Calculated properties

TiNb₃C₃ (space group R3m) | PET-MAD-S 1.6 (machine-learned potential) | elastic stiffness constant C44: 18.11 GPa | Poisson's ratio (Voigt–Reuss–Hill average): 0.375
Au₄AlGa₃O₈ (space group P1) | HSE12 | theoretical smallest direct gap: 1.371 eV
Mg₃Y₂Co₂ (space group C2/m), biaxially strained by +4.5% in the (010) plane, cell otherwise fixed | r2SCAN | electronic density of states near the Fermi level (within about 0.2 eV): 0.721 states/eV per atom | strain energy E_s: 27.73 meV atom⁻¹ | average in-plane stress (σ_xx + σ_yy)/2 (tensile > 0): 4.358 GPa
LaInH₆ (space group R-3m) | r2SCAN (remark: doubtful: the cell is unstable against strain in DFT) | elastic stiffness constant C11: 92.06 GPa | elastic stiffness constant C12: 51.04 GPa | elastic stiffness constant C13: 29.71 GPa | elastic stiffness constant C33: 83.78 GPa | elastic stiffness constant C44: 5.59 GPa
Sn2Pb2SSe3 (space group P3m1) | SOGGA11 | CBM effective mass: 0.20 m0
Nb₆Mn₇ (space group R-3m) | PET-OMat-S (machine-learned potential) | cell volume per atom: 14.3 Å3/atom
C4Si (space group R3m), +1.2% uniaxial strain along [0001] | GFN1-xTB (tight binding) | CBM effective mass: 0.80 m0
MgGeS₂ (space group P4/mmm) | PBEsol | cell volume per atom: 18.2 Å3/atom
MnRhCoSi (space group F-43m) | r2SCAN | ΔE_f: -0.61 eV atom⁻¹
Mo₃Co₄Sn₂ (space group P-3m1), [1-100]–[0001] shear strain: +2.25% | PBEsol | electronic density of states near the Fermi level (within about 0.2 eV): 1.086 states/eV per atom | degree of spin polarisation around E_F: -23.26 % | maximum local spin moment: 1.347 μ_B | strain energy E_s: -0.046 meV atom⁻¹ | tangential stress: -0.131 GPa
C₁₀H₂₀MgO₁₂ (space group P-1) | LDA | CBM effective mass: 2.01 m0
MnCo₅ (space group Cmmm) | r2SCAN (remark: doubtful: it includes the strain energy of another functional's geometry) | ΔE_f: 0.01 eV atom⁻¹
Fr8ZrSnTe8 (space group Amm2) | PBEsol | ΔE_f: -0.88 eV atom⁻¹
Hf3TiC2Se2 (space group P-3m1) | PBEsol | electronic density of states near the Fermi level (within about 0.4 eV): 0.216 states/eV per atom
C₈H₃₂N₄O₁₆P₄ (space group I-4), under 4 GPa | optB86b-vdW | theoretical E_gap: 5.86 eV
CaAgBi (space group P6₃mc), under 6 GPa | r2SCAN | lattice constant a: 4.727 angstrom | cell parameter along the c axis: 7.473 angstrom | crystal density: 8.198 g cm⁻³ | ⟨d_NN⟩: 2.904 angstrom | minimum distance from Bi to its nearest neighbors: 2.825 angstrom | d_max from Bi to its first coordination shell: 3.456 angstrom [experimental value: CaAgBi (P63mc) at ambient pressure: a = 4.802, c = 7.826 Å (powder XRD)]
Y₄Au₃Sb (space group I4/mmm) | PBEsol | bulk elastic modulus: 86 GPa
zinc tungsten oxide (ZnWO₄) (space group C2/c) | r2SCAN+rVV10 | ΔE_f: -2.12 eV atom⁻¹ [experimental value: ZnWO4 (P2/c): formation enthalpy = -1235 kJ/mol (298 K)]
Ni6PtGe4 (space group P3m1), +1.5% shear strain between [11-20] and [0001] | PET-OMat-S (machine-learned potential) | strain energy E_s: 0.222 meV atom⁻¹ | tangential stress: 0.374 GPa
LiVC₂O₆ (space group R-3) | PBEsol | elastic stiffness constant C13: 33.12 GPa | elastic stiffness constant C33: 104.6 GPa | elastic stiffness constant C44: 26.66 GPa | maximum local spin moment: 1.625 μ_B | Poisson's ratio (Voigt–Reuss–Hill average): 0.260 | longitudinal sound velocity v_l (polycrystalline): 6.435 km/s
BaMnCO₃F₂ (space group P6₃/m), antiferromagnetic order between adjacent (0001) planes | r2SCAN | maximum local spin moment: 4.309 μ_B | energy difference ΔE with respect to the ferromagnetically initialised state: 0.01 meV per Mn atom
Mg₂TiVIr₂Zn₂ (space group P-4m2) | SOGGA | ΔE_f: -0.30 eV atom⁻¹
BaZrN₂ (space group R-3m) | r2SCAN (remark: without LO-TO splitting) | maximum zone-center phonon frequency (no LO-TO splitting): 579 cm^-1
Fe₄Ni₂CdGa (space group P-4m2) | r2SCAN | electronic density of states near the Fermi level (within about 0.2 eV): 0.741 states/eV per atom | degree of spin polarisation around E_F: -52.75 % | maximum local spin moment: 2.946 μ_B